{"compound": "monoclinic Au2CsRbSe4Te2", "space_group": "#5", "system": "-0.5% axial strain in the [100] direction", "method": "HISS", "theoretical smallest direct gap [eV]": 2.320}
{"compound": "alpha-cristobalite germanium dioxide", "space_group": "#92", "method": "revTPSS", "theoretical smallest direct gap [eV]": 3.767, "measured": "GeO2 (rutile, P42/mnm): band gap 4.68 eV"}
{"compound": "tetragonal Ge2LaO8Ta", "space_group": "#82", "method": "DFT-PBEsol", "theoretical smallest direct gap [eV]": 3.381}
{"compound": "Cd4SSeTe2", "space_group": "P-42m", "system": "+2.25% shear strain between [001] and [100]", "method": "DFT-r2SCAN", "theoretical smallest direct gap [eV]": 0.909}
{"compound": "Ruddlesden-Popper Ba2SnO4", "space_group": "I4/mmm", "method": "DD-RSH-CAM", "theoretical smallest direct gap [eV]": 5.955}
{"compound": "orthorhombic Ba3CaTe4", "space_group": "#65", "method": "DFT-HSE06", "theoretical smallest direct gap [eV]": 2.302}
{"compound": "tetragonal Cd2Se5Zn3", "space_group": "#119", "method": "DFT-HSE06", "theoretical smallest direct gap [eV]": 1.899}
{"compound": "NaLiCdO2", "space_group": "P3m1", "method": "r2SCAN0+SOC", "theoretical smallest direct gap [eV]": 3.436}
{"compound": "trigonal NPS", "space_group": "#145", "method": "DFT-r2SCAN", "theoretical smallest direct gap [eV]": 3.036}
{"compound": "ZnHOF", "space_group": "R3m", "system": "started as R3m", "method": "DD-r2SCANH", "theoretical smallest direct gap [eV]": 7.614}
{"compound": "rhombohedral SSe3Zn4", "space_group": "#160", "method": "GW (G0W0@r2SCAN)", "theoretical smallest direct gap [eV]": 2.666}
{"compound": "monoclinic CdHg2S4Zn", "space_group": "#8", "system": "uniaxially strained by -1.5% along [100], zero transverse strain", "method": "DFT-HSE06", "theoretical smallest direct gap [eV]": 1.377, "energy relative to the unstrained cell [meV/atom]": 1.806, "uniaxial stress, positive in tension [GPa]": -1.601}
{"compound": "tetragonal Pb3Se4Zn", "space_group": "#121", "system": "lattice parameters set to Hg3ZnSe4 values", "method": "HISS", "theoretical smallest direct gap [eV]": 0.265}
{"compound": "monoclinic Cd3LiO4Rb", "space_group": "#8", "system": "+0.5% axial strain in the [010] direction", "method": "DFT-PBEsol", "theoretical smallest direct gap [eV]": 0.783}
{"compound": "tetragonal MgS4Zn3", "space_group": "#115", "system": "lattice parameters set to MgCd3S4 values", "method": "DFT-r2SCAN", "theoretical smallest direct gap [eV]": 2.101, "measured": "Zn0.75Mg0.25S (alloy, P63mc): band gap 3.95 eV (film, 300 K, optical transmission)"}
{"compound": "delafossite ScCuO2", "space_group": "R-3m", "system": "-2.4% uniaxial strain along [0001]", "method": "DFT-HSE06", "theoretical smallest direct gap [eV]": 3.678, "measured": "unstrained ScCuO2 (3-layer polytype, R-3m): optical gap 3.88 eV (powder, UV-vis absorption spectra)"}
{"compound": "W3MoSe2Te6", "space_group": "P3m1", "method": "DFT-HSE06", "theoretical smallest direct gap [eV]": 0.589}
{"compound": "orthorhombic AlB4N5", "space_group": "#44", "method": "WC", "theoretical smallest direct gap [eV]": 3.237}
{"compound": "monoclinic AlInS6Si2", "space_group": "#8", "system": "uniaxially strained by +2.4% along [100], zero transverse strain", "method": "DFT (LDA)", "theoretical smallest direct gap [eV]": 1.545}
{"compound": "orthorhombic PdRb2Te2", "space_group": "#71", "method": "DFT-PBEsol", "theoretical smallest direct gap [eV]": 1.188}
{"compound": "rhombohedral Al2MgSe4", "space_group": "#166", "method": "r2SCAN+D3(BJ)", "theoretical smallest direct gap [eV]": 1.803}
{"compound": "monoclinic I7PbScSn", "space_group": "#8", "method": "DFT-PBEsol", "theoretical smallest direct gap [eV]": 1.427}
{"compound": "BiSbO3", "space_group": "Pna21", "method": "PBE0-1/3", "theoretical smallest direct gap [eV]": 4.689}
{"compound": "HInS2", "space_group": "R3m", "method": "DFT-HSE06", "theoretical smallest direct gap [eV]": 3.207}